Simulation summary

At the HSE level, the (010) surface of SrS2 (C2/c) (4.5 Å film) shows a calculated band gap of 2.72 eV. Measurements on SrS2 (C2/c) find a band gap of 2.47 eV (nanostructure, diffuse reflectance).
According to HSE, a neutral P vacancy (site 2 of 2) in In4P3Sb (Pmm2, No. 25) (32-atom cell, from the pure elements) (remark: doubtful: it includes the strain energy of another functional's geometry) has a defect formation enthalpy ΔH_f of 2.89 eV.